trigonal Li₂LuAsS (#156) was studied in DFT-r2SCAN, where its cell volume per atom equals 19 Å^3/atom.
Within r2SCAN+rVV10, tetragonal Cs₂HgPdI₆ (#139) is found to have a cell volume per atom of 41 Å^3/atom.
Within DFT-PBEsol, orthorhombic LiSc₂SbO₆ (#31) is found to have a cell volume per atom of 12 Å^3/atom.
RaMnO(BO3) (Pnma) was studied in r2SCAN+U+rVV10, where its cell volume per atom equals 13 Å^3/atom.
orthorhombic Cd₃PI₃ (#36) was studied in DFT-PBE, where its cell volume per atom equals 38 Å^3/atom.
Within DFT-r2SCAN, CaCo2B2 (Cccm) is found to have a cell volume per atom of 12 Å^3/atom.
Within DFT-PBE, monoclinic W₄Ir₄B (#12) is found to have a cell volume per atom of 14 Å^3/atom.
hexagonal Zr₅BSb₃ (#193) was studied in r2SCAN+rVV10, where its cell volume per atom equals 20 Å^3/atom.
Within DFT-r2SCAN, cubic LiBC (lithium borocarbide) (#216) is found to have a cell volume per atom of 6 Å^3/atom.
tetragonal CsRb₂MnO₄ (#121) was studied in r2SCAN+U, where its cell volume per atom equals 22 Å^3/atom.
Within DFT-PBE, Sc2Ti3Co9Al5 (R3m) is found to have a cell volume per atom of 13 Å^3/atom.
monoclinic Zn₂(BO₃)(OH) (#4) was studied in DFT-r2SCAN, where its cell volume per atom equals 12 Å^3/atom.
hexagonal YbAuSi (#194) was studied in DFT-r2SCAN, where its cell volume per atom equals 21 Å^3/atom. Measurements on YbAuSi (Imm2) find a volume of 19.49 Å³/atom (diffraction).
Within DFT-r2SCAN, tetragonal CaAu₅Si (#123) is found to have a cell volume per atom of 19 Å^3/atom.
HfGeN2 (R3m) was studied in DFT-PBE, where its cell volume per atom equals 14 Å^3/atom.
Within HSEsol, Rb2CuRhCl6 (Fm-3m) is found to have a cell volume per atom of 23 Å^3/atom.
orthorhombic CsInBr₂ (#63) was studied in DFT-r2SCAN, where its cell volume per atom equals 38 Å^3/atom.
orthorhombic Cr₂PN₃ (#36) was studied in DFT-r2SCAN, where its cell volume per atom equals 10 Å^3/atom.
Within DFT-PBE, orthorhombic Ta₂WIr₃Ge₃ (#44) is found to have a cell volume per atom of 18 Å^3/atom.
Sr2CdBi2 (Cmc21) was studied in r2SCAN+rVV10, where its cell volume per atom equals 35 Å^3/atom.
orthorhombic Ag₂FeGeSe₄ (#31) was studied in DFT-r2SCAN, where its cell volume per atom equals 25 Å^3/atom.
Within DFT-r2SCAN, orthorhombic VMo₂C₂ (#62) is found to have a cell volume per atom of 11 Å^3/atom.
Within DFT-r2SCAN, monoclinic PbCu₂Mn₂Fe₂S₇ (#5) is found to have a cell volume per atom of 20 Å^3/atom.
tetragonal Ba₂GaAl₃Si₄ (#115) was studied in DFT-r2SCAN, where its cell volume per atom equals 23 Å^3/atom.
hexagonal Ca₂Tb₃Si₃ (#193) (spin polarization neglected) was studied in DFT-r2SCAN, where its cell volume per atom equals 26 Å^3/atom.
monoclinic Na₂Ir₃B₅ (#5) was studied in DFT-PBE, where its cell volume per atom equals 14 Å^3/atom.
Within r2SCAN+rVV10, Hg4OF2 (I-42d) is found to have a cell volume per atom of 20 Å^3/atom.
Within DFT-r2SCAN, Li2MgNiH4 (I-4) is found to have a cell volume per atom of 9 Å^3/atom.
YSBr (Pmmn) was studied in r2SCAN+D4, where its cell volume per atom equals 30 Å^3/atom.
Within DFT-PBE, tetragonal Hf₂Zr₂Cu (#139) (spin polarization neglected) is found to have a cell volume per atom of 21 Å^3/atom.
Within DFT-r2SCAN, orthorhombic BaCu₅Sb₃ (#63) is found to have a cell volume per atom of 20 Å^3/atom.
Within r2SCAN+rVV10, monoclinic CsPdF₅ (#4) is found to have a cell volume per atom of 17 Å^3/atom.